First-principles data

compound, symmetry, case, theory, remark, result, experiment
Pd3Sr3Si, "P-1, #2", "V_{Pd}^{0} center (next to 2 Pd), 28-atom simulation cell, with respect to the elemental phases", r²SCAN+D3(BJ)-ATM, -, formation energy 1.4 eV, -
ScCsS2, "P63/mmc, #194", -, GGA-PBEsol, -, bulk modulus 51 GPa, -
Ga9Zn3Sr, "P-1, #2", "H_{i}^{0} center, 26-atom simulation cell, with respect to the elemental phases", HSE, doubtful: it includes the strain energy of another functional's geometry, formation energy 0.5 eV, -
ZnRu2V, "P4/mmm, #123", -, PET-MAD-S 1.6 (machine-learned potential), -, elastic constant C44 68.90 GPa; Poisson's ratio (Hill average) 0.317, -
BaPtPdIn2, P4/nmm, "neutral Ba interstitial, 30-atom cell, from the pure elements", MACE-MPA-0 (machine-learned potential), doubtful, formation energy 2.5 eV, -
NbPd7, I4/mmm, "(100) surface, 5.9 Å film", HSE, doubtful: it includes the strain energy of another functional's geometry, surface energy 1.8 J/m², -
AlPd2Sc4(0001) slab, "R-3m, #166", 14.7 Å thick layer, MS-B86bl, -, work function 2.6 eV, -
GaNiZnO4, "Imma, #74", "Au_{Zn} center, 1 out of 4", r²SCAN, -, density of states within about 0.4 eV of the Fermi level 0.215 states/eV per atom; spin polarisation near the Fermi level 83.83 %; net spin moment of the cell 3 μB; largest spin moment on one atom 1.100 μB, -
Al2MoTa2W3, "Pm, #6", -, r²SCAN, -, shear modulus (Hill average) 128.9 GPa; Young's modulus (Hill average) 326.9 GPa; energy of mixing from W3Mo3Al2 and W3Ta3Al2 in the Pmm2 structure -31.46 meV/atom; Poisson's ratio (Hill average) 0.268; longitudinal speed of sound in a polycrystal 5.419 km/s; transverse speed of sound in a polycrystal 3.050 km/s, -
Ge2As2Te5, "P-3m1, #164", "Ag_{Te} center (next to 3 As), 1 out of 20", HSE, -, theoretical widest gap near the Fermi level 0.247 eV; theoretical gap between filled and empty levels 0.000 eV, -
WMo2VSe8, Pmm2, "neutral Se vacancy (next to 2 Mo and 1 V), 24-atom cell", GGA-PBEsol, -, density of states within about 0.4 eV of the Fermi level 0.368 states/eV per atom; net spin moment of the cell 0.000 μB; largest spin moment on one atom 0.000 μB, -
rutile GeO2, P42/mnm, -, DFT-LDA, -, theoretical widest gap near the Fermi level 1.795 eV; theoretical gap between filled and empty levels 1.795 eV, "band gap = 4.68 eV (rutile, 10 K, optical absorption)"
Ti2V3Si4, P21/c, "(010) surface, 12.8 Å film", HSE, doubtful: it includes the strain energy of another functional's geometry, surface energy 2.7 J/m², -
HfSc2P2, "P4/mbm, #127", "Te_{P} center, 1 out of 16", AM05, doubtful: it includes the strain energy of another functional's geometry, substitution energy 1.6 eV, -
CuPtLa2Mg4, "Amm2, #38", -, PET-OMat-S (machine-learned potential), -, volume 24 Å³ per atom, -
Al4Co2TaTi, "P4mm, #99", -, PET-OMat-S (machine-learned potential), -, bulk modulus 126 GPa, -